Simulation summary

K2BaI4 (space group Pbam, No. 55) was studied in r2SCAN+rVV10, where its mean atomic volume equals 46.5 A^3/atom.

When GdBO3 (P63/mmc) is measured, the volume is 12.60 Å³/atom (diffraction). Within DFT-r2SCAN, GdBO3 (space group Pm-3m, No. 221) is found to have a mean atomic volume of 8.5 A^3/atom.